Calculations on Ni$_{2}$PdSn (space group P4/mmm) with PBEsol yield a C$_{33}$ of 248.8 GPa, a C$_{44}$ of 103.4 GPa, a Drude plasma energy ħω_p averaged over directions of 1.715 eV, an ab-plane unscreened plasma frequency of 1.658 eV, a c-axis Drude plasma frequency of 1.825 eV and a ρ$_{0λ}$ averaged over transport directions of 35.19 10⁻¹⁶ Ω m².

With HSE06, we obtain for BiCsLi$_{2}$ (space group Pmmn) a theoretical band gap of 0.9 eV.

With PBEsol, we obtain for Be$_{4}$KLi$_{2}$NaP$_{3}$Sb (space group Cm) a density of 2.612 g/cm3, an average distance from each atom to its closest neighbor of 2.385 angstrom, an a of 17.22 angstrom, a b lattice parameter of 3.800 angstrom, a cell parameter along the c axis of 6.590 angstrom and an interaxial angle β in the conventional cell of 105.6 °.

Calculations on B$_{2}$LaMo$_{2}$N (space group I4/mmm) with LDA yield a theoretical band gap of 0.0 eV.

Calculations on YCu4Ag (space group F-43m) (on the lattice of YPd4Ag) with PET-OMat-S (machine-learned potential) yield a lowest q = 0 optical phonon frequency ν$_{opt}$ (minus sign if imaginary) of 64.62 1/cm.

With PBEsol, we obtain for Cd$_{3}$Hg$_{2}$STe$_{4}$ (space group R3m) (remark: without LO-TO splitting) a highest Γ-point phonon frequency of 242 1/cm.

Calculations on HfO$_{3}$Zn (space group R$\bar{3}$) with PBEsol yield a G$_{Hill}$ of 39.80 GPa, a VRH Young's modulus of 110.7 GPa, a C$_{11}$ of 298.6 GPa, a C$_{12}$ of 167.6 GPa and a C$_{13}$ of 101.2 GPa.

Calculations on AlCTaZr (space group P$\bar{6}$m2) with r²SCAN yield a DOS within ~0.2 eV of E$_{F}$ of 0.377 states/eV per atom and an energy relative to the P63mc phase of 9.52 meV/atom.

With PBEsol, we obtain for Ba$_{4}$Br$_{5}$Sb (space group Immm) (remark: doubtful) an ε$_{∞}$ (isotropic average) of 4.440 and a direction-averaged n(0) of 2.107.

Calculations on BaGe$_{3}$Rh (space group Fmm2) with r²SCAN yield an a of 6.421 angstrom, a b lattice parameter of 6.431 angstrom, a cell parameter along the c axis of 10.28 angstrom, a density of 7.165 g/cm3, an average distance from each atom to its closest neighbor of 2.672 angstrom and an average distance between Ge and its 4 nearest neighbours of 2.660 angstrom.

With HSE06+D3(BJ), we obtain for Cu$_{2}$O$_{3}$Si (space group Cmc2$_{1}$) (biaxially strained by -0.8% in the (100) plane) a theoretical band gap of 2.9 eV.

Calculations on MgBr2 (space group R-3m) with LDA yield a cell volume per atom of 25 A^3/atom.

Calculations on Ag$_{2}$SrTe$_{2}$ (space group P$\bar{3}$m1) with MS1 yield a ΔH$_{f}$ of -0.8 eV/atom.

With PBEsol, we obtain for Co$_{2}$SnZn (space group Fm$\bar{3}$m) (biaxially strained by +1.6% in the (110) plane) a DOS within ~0.2 eV of E$_{F}$ of 0.676 states/eV per atom, a mean carrier speed at the Fermi energy of 2.972 10⁵ m/s, a spin polarization around the Fermi energy of 31.29 %, a highest spin magnetic moment among all atomic sites of 0.216 μ_B, a strain energy of 5.659 meV/atom and an average in-plane stress (tensile positive) of 4.310 GPa.

With PET-MAD-S 1.6 (machine-learned potential), we obtain for BeS (space group P4$_{2}$/mnm) (biaxially strained by +1.5% in the (001) plane) a cell volume per atom of 15 A^3/atom.

With HSE06, we obtain for AgPd$_{2}$V (space group P4/mmm) a DOS within ~0.2 eV of E$_{F}$ of 0.669 states/eV per atom, a mean carrier speed at the Fermi energy of 4.346 10⁵ m/s, a G$_{Hill}$ of 51.71 GPa, a VRH Young's modulus of 139.5 GPa, a C$_{11}$ of 243.8 GPa and a C$_{12}$ of 107.1 GPa.

With SCAN, we obtain for Cl$_{5}$CrK$_{2}$O (space group Cm) a magnetic moment of 0.1 μ_B/atom.

With BEEF-vdW, we obtain for Hg$_{2}$Mg$_{3}$SSe$_{4}$ (space group R3m) a cell volume per atom of 28 A^3/atom.

With mBEEF, we obtain for Mg$_{2}$Pb$_{2}$S$_{3}$Se (space group R$\bar{3}$m) (remark: doubtful: it includes the strain energy of another functional's geometry) a ΔH$_{f}$ of -1.0 eV/atom.

With N12, we obtain for 4H-CGe a cell volume per atom of 12 A^3/atom.

With HSE06, we obtain for GaLa$_{3}$Zn$_{2}$ (space group P4/mmm) (biaxially strained by +1.5% in the (100) plane) a DOS within ~0.2 eV of E$_{F}$ of 0.873 states/eV per atom, a strain energy of 2.159 meV/atom and an average in-plane stress (tensile positive) of 0.954 GPa.

Calculations on NaS (space group P$\bar{1}$) with r²SCAN yield a cell volume per atom of 24 A^3/atom. In the lab, NaS (R-3m) shows a volume of 26.23 Å³/atom (diffraction).

With MACE-MPA-0 (machine-learned potential), we obtain for Al$_{2}$Au$_{4}$ScTi (space group P4/mmm) a cell volume per atom of 17 A^3/atom.

With PBEsol, we obtain for CdLiP (space group P6$_{3}$mc) a lowest q = 0 optical phonon frequency ν$_{opt}$ (minus sign if imaginary) of 67.05 1/cm.